Crystal  Space group  Method  E_form [eV/atom]  observed
tetragonal LaOCl  -  rVV10  -3.4  formation enthalpy -1028 kJ/mol (powder, 298 K, oxide melt drop solution calorimetry)
Ba4Ga4SnSe12  P-421c  SCAN  -1.3  -
Li2WO4  R-3  SCAN  -2.4  formation enthalpy -1604 kJ/mol (trigonal)
Cs2CO3  P21/c  rVV10  -1.9  formation enthalpy -1139.7 kJ/mol (298 K)